| Crystal | Symmetry | experimental value | Method | Volume per atom [A^3/atom] |
|---|---|---|---|---|
| Rb2HfPdAs2 | P-4m2 | - | r2SCAN+rVV10 | 26.5 |
| SrNiSi3 | #107 | - | r²SCAN | 17.0 |
| SrRuZnH6 | #216 | - | r²SCAN | 9.8 |
| Ga2B4P5O20(PO4) | #81 | - | r²SCAN | 11.6 |
| Y2CS | #166 | - | r²SCAN | 19.1 |
| low-pressure magnesium boron nitride | - | volume 12.46 Å³/atom (diffraction) | r2SCAN+rVV10 | 12.3 |
| La5ScTl2 | #123 | - | r²SCAN | 31.1 |
| PaO(IO4) | Pna21 | - | r²SCAN | 13.8 |
| copper chromite | #141 | volume 10.13 Å³/atom (295 K, diffraction) | HSE06 | 10.1 |
| SrMgGe | #129 | - | r2SCAN+rVV10 | 25.9 |
| La2Cu | C2/m | - | r²SCAN | 29.9 |
| NaY3Bi2Te2 | #166 | - | PBEsol | 30.5 |